DFT results

Formula & Symmetry & Case & Functional & Remark & Result & experiment \\
\hline
ZrGeO$_4$ & Pmn2$_1$, #31 & - & DFT (PBE) & - & lowest zone-centre optic mode frequency (negative when imaginary) 110.7 cm⁻¹; relative permittivity ε$_r$ (electronic contribution, averaged over directions) 4.995; static refractive index n(0) averaged over directions 2.235 & - \\
Li$_2$Pd$_3$SC$_8$ & R$\bar{3}$m, #166 & - & MACE-MPA-0 (machine-learned potential) & doubtful: it relaxed to a cell whose proportions differ from the given one's by over 8% & lowest zone-centre optic mode frequency (negative when imaginary) -297.7 cm⁻¹ & - \\
Be3ZnO4 & I-42m & - & DFT (PBEsol) & - & lowest zone-centre optic mode frequency (negative when imaginary) 244.2 cm⁻¹; relative permittivity ε$_r$ (electronic contribution, averaged over directions) 3.479; static refractive index n(0) averaged over directions 1.865; birefringence n$_∥$ − n$_⊥$ relative to the optic axis -0.005 & - \\
Hg$_2$SSe & P3m1, #156 & (0001) plane strained biaxially by -1.2% & Stillinger-Weber (force field) & - & lowest zone-centre optic mode frequency (negative when imaginary) 49.92 cm⁻¹ & - \\
CrSi2 & P6422 & - & PET-OMat-S+D3(BJ) (machine-learned potential) & - & lowest zone-centre optic mode frequency (negative when imaginary) 217.8 cm⁻¹ & - \\
FeSe & P4/nmm & +3% uniaxial strain along [110], other dimensions held & optB88-vdW & doubtful & lowest zone-centre optic mode frequency (negative when imaginary) 139.2 cm⁻¹ & - \\
LiAgCl2 & R-3m & - & PBE+D3 & - & lowest zone-centre optic mode frequency (negative when imaginary) 49.27 cm⁻¹ & - \\
MgCo$_3$O$_4$ & Pm, #6 & - & SevenNet-l3i5 (machine-learned potential) & - & lowest zone-centre optic mode frequency (negative when imaginary) 99.99 cm⁻¹ & - \\
PdS & P6$_3$/mmc, #194 & - & PET-MAD-S 1.6 (machine-learned potential) & - & lowest zone-centre optic mode frequency (negative when imaginary) 87.47 cm⁻¹ & - \\
2H-WSe$_2$ & - & P = 3 GPa & PET-OMAD-S+D3(BJ) (machine-learned potential) & - & lowest zone-centre optic mode frequency (negative when imaginary) 35.81 cm⁻¹ & - \\
vacancy-ordered double perovskite Cs$_2$PtBr$_6$ & Fm$\bar{3}$m, #225 & - & r2SCAN meta-GGA & - & lowest zone-centre optic mode frequency (negative when imaginary) 42.57 cm⁻¹; relative permittivity ε$_r$ (electronic contribution, averaged over directions) 3.554; static refractive index n(0) averaged over directions 1.885; birefringence n$_∥$ − n$_⊥$ relative to the optic axis 0.000 & refractive index = 1.972 (powder, at 589 nm, grain immersion in white light) \\
L10 FePt & P4/mmm & +1% biaxial strain in the (001) plane & DFT-LDA & - & lowest zone-centre optic mode frequency (negative when imaginary) 169.3 cm⁻¹ & - \\
RbKAu$_2$ & Fm$\bar{3}$m, #225 & P = 4 GPa & DFT (PBE) & - & lowest zone-centre optic mode frequency (negative when imaginary) 41.31 cm⁻¹ & - \\
Ta$_2$NbPSe$_{10}$ & Pmm2, #25 & - & SevenNet-l3i5 (machine-learned potential) & - & lowest zone-centre optic mode frequency (negative when imaginary) -78.31 cm⁻¹ & - \\
In$_3$BN$_4$ & P3m1, #156 & - & GFN1-xTB (tight binding) & - & lowest zone-centre optic mode frequency (negative when imaginary) -324.9 cm⁻¹ & - \\
zinc-blende InAs & F-43m & +2.4% biaxial strain in the (111) plane, other dimensions held & DFT (PBEsol) & - & lowest zone-centre optic mode frequency (negative when imaginary) 194.7 cm⁻¹ & - \\
In$_2$GaPSb$_2$ & Imm2, #44 & - & PET-OMat-S (machine-learned potential) & - & lowest zone-centre optic mode frequency (negative when imaginary) 42.40 cm⁻¹ & - \\
FeSi-type RuSi & - & P = 6 GPa & r2SCAN meta-GGA & - & lowest zone-centre optic mode frequency (negative when imaginary) 169.3 cm⁻¹ & - \\
PdAgNiIn & P3m1, #156 & - & PET-OMat-S (machine-learned potential) & - & lowest zone-centre optic mode frequency (negative when imaginary) 65.55 cm⁻¹ & - \\
AlN & F$\bar{4}$3m, #216 & (111) plane strained biaxially by -2% & vdW-DF-C09 & - & lowest zone-centre optic mode frequency (negative when imaginary) 677.3 cm⁻¹ & - \\
ScCuSTe & Pmm2, #25 & -2% strain applied along the [001] axis & PET-OMat-S (machine-learned potential) & - & lowest zone-centre optic mode frequency (negative when imaginary) 82.62 cm⁻¹ & - \\
TiO$_2$ & P3$_2$21, #154 & (0001) plane strained biaxially by +1.6% & PW91 & - & lowest zone-centre optic mode frequency (negative when imaginary) 40.89 cm⁻¹ & - \\
In3GaAl3P7 & R3m & - & MACE-MPA-0 (machine-learned potential) & - & lowest zone-centre optic mode frequency (negative when imaginary) 36.45 cm⁻¹ & - \\
Ti3Sn & Pm-3m & +0.75% uniaxial strain along [001] & SevenNet-l3i5 (machine-learned potential) & - & lowest zone-centre optic mode frequency (negative when imaginary) 97.47 cm⁻¹ & - \\
PdCuCoSn & Pmm2, #25 & - & PET-OMat-S (machine-learned potential) & - & lowest zone-centre optic mode frequency (negative when imaginary) 74.18 cm⁻¹ & - \\
Zn$_2$NBr & - & isolated sheet, in-plane ε$_{xx}$ = ε$_{yy}$ = +2% & PET-OMat-S (machine-learned potential) & - & lowest zone-centre optic mode frequency (negative when imaginary) 67.65 cm⁻¹ & - \\
In$_2$NP & P$\bar{4}$m2, #115 & - & RPBE & - & lowest zone-centre optic mode frequency (negative when imaginary) 81.31 cm⁻¹ & - \\
R8 Si & - & (0001) plane strained biaxially by -1% & SCC-DFTB (tight binding) & - & lowest zone-centre optic mode frequency (negative when imaginary) 129.3 cm⁻¹ & - \\
cubic BAs & - & +2.25% shear deformation between [001] and [110] & PET-OMat-S (machine-learned potential) & - & lowest zone-centre optic mode frequency (negative when imaginary) 677.6 cm⁻¹ & - \\
Cd$_2$ZnSeTe$_2$ & P3m1, #156 & (0001) plane strained biaxially by +0.75% & PET-OMAD-S (machine-learned potential) & - & lowest zone-centre optic mode frequency (negative when imaginary) 29.81 cm⁻¹ & - \\
Ca$_2$ZrTiO$_6$ & P4mm, #99 & - & SevenNet-0 (machine-learned potential) & doubtful: it relaxed to a cell whose proportions differ from the given one's by over 8% & lowest zone-centre optic mode frequency (negative when imaginary) 89.81 cm⁻¹ & - \\
matlockite-type BaFI & P4/nmm, #129 & - & DFT (PBE) & - & lowest zone-centre optic mode frequency (negative when imaginary) 58.34 cm⁻¹; relative permittivity ε$_r$ (electronic contribution, averaged over directions) 3.630; static refractive index n(0) averaged over directions 1.905; birefringence n$_∥$ − n$_⊥$ relative to the optic axis -0.058 & - \\